Simulation summary

PET-OMat-S (machine-learned potential) run on CuAu-I-type PtMn (remark: doubtful: it relaxed to a cell whose proportions differ from the given one's by over 8%) finished: volume per atom = 15.0 Å^3/atom [experiment: volume 14.66 Å³/atom (diffraction)]
PBEsol run on ilmenite-type SnMnO3, under 7.5 GPa pressure finished: highest spin moment of any atom = 3.940 Bohr magnetons